trigonal MgCd4ZnS6 (space group P3m1) by PET-MAD-S 1.6 (machine-learned potential) -> elastic tensor component C44 15.59 GPa, ν (Hill average) 0.367, longitudinal wave velocity of the polycrystalline aggregate 4.486 km s⁻¹, transverse wave speed cT in a polycrystalline solid 2.053 km s⁻¹, Debye temperature from elastic constants 239.0 K
trigonal InAlAsSb (space group P3m1) by PBE (remark: doubtful) -> elastic tensor component C44 20.63 GPa, ν (Hill average) 0.276, Vickers hardness HV from an empirical formula 3.837 GPa, longitudinal wave velocity of the polycrystalline aggregate 4.188 km s⁻¹, transverse wave speed cT in a polycrystalline solid 2.329 km s⁻¹, Debye temperature from elastic constants 248.5 K
wurtzite CdTe (space group P63mc) by PET-OMAD-S (machine-learned potential) -> elastic tensor component C44 11.52 GPa, ν (Hill average) 0.354, longitudinal wave velocity of the polycrystalline aggregate 3.153 km s⁻¹, transverse wave speed cT in a polycrystalline solid 1.498 km s⁻¹, Debye temperature from elastic constants 154.4 K; vs observed: CdTe (F-43m): Poisson's ratio 0.4; CdTe (phase not stated): Debye temperature 158 K (low-temperature limit); CdTe (zincblende, F-43m): longitudinal speed of sound 3.4 km/s (300 K), transverse speed of sound 1.7 km/s (300 K)
trigonal InGa3Sb4 (space group P3m1) by PBE (remark: doubtful) -> elastic tensor component C44 20.67 GPa, ν (Hill average) 0.269, Vickers hardness HV from an empirical formula 3.448 GPa, longitudinal wave velocity of the polycrystalline aggregate 3.700 km s⁻¹, transverse wave speed cT in a polycrystalline solid 2.081 km s⁻¹, Debye temperature from elastic constants 217.3 K
K2SbNbO6 (space group P4/mmm) by SevenNet-0 (machine-learned potential) -> elastic tensor component C44 90.72 GPa
trigonal PtNiCo3 (space group P3m1) by EAM (force field) -> elastic tensor component C44 37.53 GPa, ν (Hill average) 0.416, longitudinal wave velocity of the polycrystalline aggregate 4.466 km s⁻¹, transverse wave speed cT in a polycrystalline solid 1.691 km s⁻¹, Debye temperature from elastic constants 244.7 K
CdSnO2 (space group P4/mmm) by PET-OMat-S (machine-learned potential) -> elastic tensor component C44 36.88 GPa, ν (Hill average) 0.353, longitudinal wave velocity of the polycrystalline aggregate 4.684 km s⁻¹, transverse wave speed cT in a polycrystalline solid 2.235 km s⁻¹, Debye temperature from elastic constants 302.5 K
trigonal CoRhAsBi (space group P3m1) by PET-OMat-S (machine-learned potential) -> elastic tensor component C44 48.54 GPa, ν (Hill average) 0.382, longitudinal wave velocity of the polycrystalline aggregate 3.965 km s⁻¹, transverse wave speed cT in a polycrystalline solid 1.736 km s⁻¹, Debye temperature from elastic constants 223.6 K
tetragonal MnFe3Pd2Ni2 (space group P4mm) by PET-OMat-S (machine-learned potential) -> elastic tensor component C44 98.91 GPa, ν (Hill average) 0.232, longitudinal wave velocity of the polycrystalline aggregate 4.805 km s⁻¹, transverse wave speed cT in a polycrystalline solid 2.838 km s⁻¹, Debye temperature from elastic constants 400.5 K
fcc Pt by r2SCAN -> elastic tensor component C44 57.72 GPa; vs observed: C44 76.5 GPa (single crystal, 300 K)
trigonal InAuSb2 (space group P3m1) by PET-OMat-S (machine-learned potential) -> elastic tensor component C44 5.53 GPa, ν (Hill average) 0.424, longitudinal wave velocity of the polycrystalline aggregate 2.739 km s⁻¹, transverse wave speed cT in a polycrystalline solid 0.995 km s⁻¹, Debye temperature from elastic constants 104.8 K
trigonal GeSi5 (space group P3m1), on the lattice of SnSi5 by PET-OMat-S (machine-learned potential) -> elastic tensor component C44 49.94 GPa, ν (Hill average) 0.137, longitudinal wave velocity of the polycrystalline aggregate 7.089 km s⁻¹, transverse wave speed cT in a polycrystalline solid 4.597 km s⁻¹, Debye temperature from elastic constants 530.4 K
trigonal HfNbCr2Al2C2 (space group P3m1) by SevenNet-l3i5 (machine-learned potential) -> elastic tensor component C44 74.67 GPa, ν (Hill average) 0.317, longitudinal wave velocity of the polycrystalline aggregate 6.137 km s⁻¹, transverse wave speed cT in a polycrystalline solid 3.178 km s⁻¹, Debye temperature from elastic constants 443.1 K
trigonal B2NP (space group P3m1) by MACE-MPA-0 (machine-learned potential) -> elastic tensor component C44 87.18 GPa, ν (Hill average) 0.290, Vickers hardness HV from an empirical formula 13.83 GPa, longitudinal wave velocity of the polycrystalline aggregate 10.07 km s⁻¹, transverse wave speed cT in a polycrystalline solid 5.481 km s⁻¹, Debye temperature from elastic constants 873.0 K
rhombohedral InMnCl3 (space group R3m) by PBEsol (remark: not the ground state) -> elastic tensor component C44 15.82 GPa, maximum site-projected spin moment 4.330 μB, ν (Hill average) 0.306, longitudinal wave velocity of the polycrystalline aggregate 3.822 km s⁻¹, transverse wave speed cT in a polycrystalline solid 2.019 km s⁻¹, Debye temperature from elastic constants 231.3 K
rhombohedral RuCu3 (space group R-3m) by PET-OMat-S (machine-learned potential) -> elastic tensor component C44 58.89 GPa, ν (Hill average) 0.321, longitudinal wave velocity of the polycrystalline aggregate 5.189 km s⁻¹, transverse wave speed cT in a polycrystalline solid 2.665 km s⁻¹, Debye temperature from elastic constants 382.9 K
HfNbC2 (space group P-6m2) by MACE-MPA-0 (machine-learned potential) -> elastic tensor component C44 107.6 GPa
Ge3Si7 (space group R3m) by Tersoff (force field) -> elastic tensor component C44 48.70 GPa, ν (Hill average) 0.251, Vickers hardness HV from an empirical formula 8.198 GPa, longitudinal wave velocity of the polycrystalline aggregate 7.015 km s⁻¹, transverse wave speed cT in a polycrystalline solid 4.047 km s⁻¹, Debye temperature from elastic constants 486.7 K
rock salt LaSe by r2SCAN -> elastic tensor component C44 18.01 GPa, ν (Hill average) 0.301, longitudinal wave velocity of the polycrystalline aggregate 4.342 km s⁻¹, transverse wave speed cT in a polycrystalline solid 2.317 km s⁻¹, Debye temperature from elastic constants 252.5 K; vs observed: Debye temperature 231 K (NaCl type, calorimetric, from specific heat at helium temperatures)
tetragonal RuCoPdSi6 (space group I4mm) by PET-OMat-S (machine-learned potential) -> elastic tensor component C44 47.22 GPa
TiVCu3Cd3 (space group P4mm) by SevenNet-0 (machine-learned potential) (remark: doubtful: it relaxed to a cell whose proportions differ from the given one's by over 8%) -> elastic tensor component C44 29.89 GPa, ν (Hill average) 0.368, longitudinal wave velocity of the polycrystalline aggregate 3.978 km s⁻¹, transverse wave speed cT in a polycrystalline solid 1.819 km s⁻¹, Debye temperature from elastic constants 241.4 K
tetragonal Tl2SbBi (space group P-4m2) by SevenNet-l3i5 (machine-learned potential) -> elastic tensor component C44 5.38 GPa, ν (Hill average) 0.423, longitudinal wave velocity of the polycrystalline aggregate 2.041 km s⁻¹, transverse wave speed cT in a polycrystalline solid 0.747 km s⁻¹, Debye temperature from elastic constants 72.88 K
tetragonal CaSrHf2O6 (space group P4/mmm), at 3 GPa by PET-OMat-S (machine-learned potential) -> elastic tensor component C44 65.52 GPa
tetragonal La2SbF2Cl (space group P4mm), on the lattice of La2AsF2Cl by PBE -> elastic tensor component C44 24.88 GPa
trigonal CdZn5SeTe5 (space group P3m1) by Stillinger-Weber (force field) -> elastic tensor component C44 21.04 GPa
TiTaW2 (space group P4/mmm) by SevenNet-0 (machine-learned potential) -> elastic tensor component C44 31.48 GPa, ν (Hill average) 0.417, longitudinal wave velocity of the polycrystalline aggregate 4.154 km s⁻¹, transverse wave speed cT in a polycrystalline solid 1.566 km s⁻¹, Debye temperature from elastic constants 207.7 K
fcc Ag by LDA -> elastic tensor component C44 62.67 GPa, ν (Hill average) 0.376, longitudinal wave velocity of the polycrystalline aggregate 4.077 km s⁻¹, transverse wave speed cT in a polycrystalline solid 1.818 km s⁻¹, Debye temperature from elastic constants 242.1 K; vs observed: C44 43.7 GPa (single crystal), Poisson's ratio 0.37 (fcc), longitudinal speed of sound 3.65 km/s (polycrystal, 295 K), transverse speed of sound 1.59 km/s (293 K, isotropic solid), Debye temperature 225 K (fcc)
tetragonal Ta4C5 (space group I4/m) by SevenNet-l3i5 (machine-learned potential) -> elastic tensor component C44 129.9 GPa
tetragonal Y2Si3P4O3 (space group P-421m) by SevenNet-0 (machine-learned potential) -> elastic tensor component C44 29.78 GPa, ν (Hill average) 0.344, longitudinal wave velocity of the polycrystalline aggregate 6.010 km s⁻¹, transverse wave speed cT in a polycrystalline solid 2.929 km s⁻¹, Debye temperature from elastic constants 371.0 K
trigonal In5YN6 (space group P31m) by PET-MAD-S 1.6 (machine-learned potential) -> elastic tensor component C44 47.50 GPa, ν (Hill average) 0.336, longitudinal wave velocity of the polycrystalline aggregate 5.482 km s⁻¹, transverse wave speed cT in a polycrystalline solid 2.724 km s⁻¹, Debye temperature from elastic constants 361.1 K
trigonal Ga5AlP5Sb (space group P3m1), on the lattice of Ga5AlAs5Sb by PBEsol -> elastic tensor component C44 34.58 GPa
tetragonal TiNbAl2 (space group P4/mmm) by PET-OMat-S (machine-learned potential) -> elastic tensor component C44 106.1 GPa, ν (Hill average) 0.300, longitudinal wave velocity of the polycrystalline aggregate 6.421 km s⁻¹, transverse wave speed cT in a polycrystalline solid 3.433 km s⁻¹, Debye temperature from elastic constants 447.5 K